According to RPBE, the monoclinic InGaO3 (100) surface (d_slab = 12.7 Å) has an electron affinity of 4.54 eV.
According to PET-OMat-S (machine-learned potential), GaPb2Sn2 (P2/c) has a bulk elastic modulus of 42 GPa.
At the PET-MAD-S 1.6 (machine-learned potential) level, the point defect Vac_C^× (site 1 of 4) in C2Si (P3m1) (biaxially strained by -1.2% in the (0001) plane ({111} in cubic notation), cell of 24 atoms, silicon-rich conditions) shows an E_f of 2.22 eV.
At the DFT (PBE) level, the point defect H_i^× in Ir (iridium) (27-site supercell) shows a maximum displacement of a host atom from its unrelaxed position of 0.045 Å.
According to DFT-LDA, Na2Mn2AsSb (P4mm) has a calculated HOMO-LUMO gap of 0.151 eV.
At the r2SCAN+rVV10 level, the AuCu4 (10-11) surface (R-3m) (d_slab = 4.6 Å) (remark: doubtful: it includes the strain energy of another functional's geometry) shows a surface energy of 1.57 J m-2. When Cu0.8Au0.2 (alloy) is measured, the mean surface energy is 1.16 J/m² (1123 K).
According to DFT-LDA, CoTe2 (P-3m1) has a density of states within about 0.2 eV of the Fermi energy of 0.526 states/eV per atom and a mean Fermi velocity ⟨v_F⟩ of 5.499 10⁵ m/s.
According to DFT (PBEsol), the MnP-type tungsten phosphide (100) surface (d_slab = 5.8 Å) has an E_vac − E_F of 5.11 eV.
According to DFT (PBEsol), Sb3Al2GaP2As4 (Cm) has a mean nearest-neighbour (NN) distance of gallium for a coordination number of 4 of 2.449 Å and a mean nearest-neighbour (NN) distance of aluminum for a coordination number of 4 of 2.452 Å.
At the MACE-MPA-0 (machine-learned potential) level, pyrite-type palladium disulfide (Pa-3) shows an atomic volume of 17.4 A^3/atom. Experimentally, PdS2 (Pbca) has a volume of 18.99 Å³/atom (diffraction).
According to DFT-LDA, SnSi2GeO8 (Pmmm) (remark: doubtful: it includes the strain energy of another functional's geometry) has a ΔE_mix vs. Pmmm SnSi3O8 and Pmmm SnGe3O8 of 34.14 meV/atom.
At the DFT (PBEsol) level, Si3CGe2 (I-4m2) shows a formation energy from the elements of 0.29 eV/atom.
At the DFT (PBEsol) level, a (101) slab of Ni2B (dinickel boride) (I4/mcm) (d_slab = 8.0 Å) shows a density of states within about 0.2 eV of the Fermi energy of 0.614 states/eV per atom.
At the revPBE level, the (110) surface of Fe2CoCu (Pmmm) (8.3 Å film) shows a calculated electronic band gap of 0.00 eV.
At the DFT-LDA level, SbNi2AlO6 (R3) shows a maximum local spin moment of 1.410 μ_B.
According to DFT (PBEsol), the point defect Sn_Mo (site 1 of 2) in MoWN2 (P-6m2) (x_Sn = 11.1%) has a density of states within about 0.4 eV of the Fermi energy of 0.409 states/eV per atom.
According to PET-OMat-S+D3(BJ) (machine-learned potential), Zn substituting for In in InGa3As4 (Amm2) (1 in 4) has a ΔE_sub of 0.03 eV.
At the r2SCAN meta-GGA level, the (11-20) surface of NiMoP2 (P63/mmc) (8.3 Å film) shows an E_vac − E_F of 4.72 eV.
At the PET-OMat-S (machine-learned potential) level, Sn2PbCdZnSe5 (Cm) shows a formation energy from the elements of -0.46 eV/atom.
According to r2SCAN+rVV10, the Li2GaAlO4 (010) surface (C2/m) (d_slab = 4.3 Å) has an electron affinity of 3.10 eV.
According to PET-OMat-S (machine-learned potential), Al3InN4 (P-43m) has an aggregate compressional wave velocity V_P of 8.346 km s⁻¹, a transverse elastic wave velocity in the polycrystal of 4.791 km s⁻¹ and a θ_D from elastic constants of 695.0 K.
According to DFT (PBE), the point defect Vac_Al^× (next to 6 Al, 3 Nb and 3 Ti) in Ti3NbAl2C2 (P3m1) (32-atom cell, μ_i = μ_i(pure element)) (remark: doubtful: it includes the strain energy of another functional's geometry) has an E_f of 3.17 eV.
At the RPBE level, LaScTa2O8 (Cm) shows a calculated electronic band gap of 3.51 eV.
At the revPBE+D3 level, the (110) surface of AlSb (F-43m) (8.7 Å film) shows a calculated direct gap E_g,dir of 1.354 eV. When bulk AlSb (zincblende, F-43m) is measured, the smallest direct gap is 2.3 eV (295 K, critical point E0, electroreflectance).